{"formula": "Pb3O4", "sg": "P42/mbc", "case": "+2% uniaxial strain along [100]", "xc": "PBE", "calculated band gap [eV]": 1.16, "experiment": "unstrained Pb3O4 (red lead, P42/mbc): band gap = 2.14 eV"}
{"formula": "rutile HfO2", "sg": "P42/mnm", "xc": "HSE06", "calculated smallest direct gap [eV]": 5.523, "experiment": "HfO2 (monoclinic, P21/c): smallest direct gap = 5.61 eV (powder, 300 K, diffuse reflectance)"}
{"formula": "Ag₂AlGaTe₄", "sg": "#82", "xc": "LDA", "hole mass (harmonic mean over directions) [m_e]": 0.150}
{"formula": "In₂SeTe", "sg": "#160", "xc": "r2SCAN+D3(BJ)", "volume [Å³/atom]": 32.6}
{"formula": "Al₂B₃N₃P₂", "sg": "#8", "case": "20 GPa", "xc": "PBE", "remark": "doubtful", "mean electron effective mass [m_e]": 0.59}
{"formula": "CrN₃NbTi", "sg": "#164", "xc": "rSCAN", "density of states within about 0.4 eV of the Fermi level [states/eV per atom]": 0.389, "spin polarisation near the Fermi level [%]": -3.19, "largest spin moment on one atom [μB]": 2.536}
{"formula": "Mo3Si3C5", "sg": "Cm", "xc": "PET-OMat-S (machine-learned potential)", "remark": "without LO-TO splitting", "highest zone-center phonon frequency [cm-1]": 826}
{"formula": "CuGeO₂", "sg": "#36", "xc": "rev-vdW-DF2", "density [g/cm³]": 5.969, "mean distance to the nearest neighbour [Å]": 1.935, "lattice constant a [Å]": 3.995, "lattice constant b [Å]": 5.107, "lattice constant c [Å]": 9.173, "mean distance from the Cu site to its 4 nearest neighbours [Å]": 2.113}